Computed values

Crystal  Space group  Case  Theory  Remark  Computed bandgap [eV]  lab value
PbGeSSe  Pmn21, #31  -  PBE  -  0.63  -
ZrTiN2Cl2  P2/m  sheet, 2 layers  HSEsol  -  2.02  -
HfGeSi2O8  I-4m2, #119  -  WC  -  1.38  -
Ca3Cu2O4Cl2 (1 0 1) surface  I4/mmm, #139  7.6 Å thick film  PBEsol  -  0.00  bulk Ca3Cu2O4Cl2 (I4/mmm): band gap 1.4 eV (single crystal, 77 K, scanning tunnelling spectroscopy)
SiHfO4 (1 0 0) surface  P4/nbm, #125  5.0 Å thick film  PBEsol  doubtful  4.48  bulk SiHfO4 (amorphous): band gap 6.0 eV
Na3LiF4  Pm-3m, #221  -  mBJ  -  10.98  -
MgPb3I8  P2/m, #10  -  PBE+D3(BJ)  -  2.41  -
Sb2Se3  Pnma, #62  atomically thin sheet, 1 monolayer  PBEsol+D3  -  0.82  bulk Sb2Se3 (orthorhombic, Pnma): band gap 1.2 eV (0 K, approximate)